First-principles data

## tetragonal BaSr3Sn4O12 (space group P-42m, no. 111)
DFT-PBE results
volume per atom: 13.9 A^3/atom

## ZrSi2N4 (space group P21/m)
MACE-MPA-0+D3(BJ) (machine-learned potential) results
volume per atom: 12.3 A^3/atom

## Mg6SbAs3 (space group Cm)
DFT (r2SCAN) results
volume per atom: 22.5 A^3/atom

## monoclinic W3MoSe5STe2 (space group Pm, no. 6)
PET-OMat-S+D3(BJ) (machine-learned potential) results
volume per atom: 20.9 A^3/atom

## cubic Ta3Sb (space group Pm-3n, no. 223)
DFT-PBEsol results
volume per atom: 18.0 A^3/atom
experimental value: volume 18.24 Å³/atom (diffraction)

## cubic Ba2TiSnO6 (space group Fm-3m, no. 225)
vdW-DF2 results
volume per atom: 14.8 A^3/atom

## tetragonal In2AlGaSb4 (space group I-4, no. 82)
PBE+D3(BJ) results
volume per atom: 32.0 A^3/atom

## GeSi2C2Sn (space group Cm)
DFT-PBE results
volume per atom: 15.5 A^3/atom

## In6P3Sb2As (space group Cm)
MACE-MPA-0 (machine-learned potential) results
volume per atom: 30.0 A^3/atom

## L12 Ag3Au
MACE-MPA-0 (machine-learned potential) results
volume per atom: 18.0 A^3/atom

## tetragonal Ge2CO2 (space group I-4m2, no. 119)
PBE+D3(BJ) results
volume per atom: 12.2 A^3/atom

## tetragonal CsKCl2 (space group P4/mmm, no. 123)
DFT-PBE results
volume per atom: 33.3 A^3/atom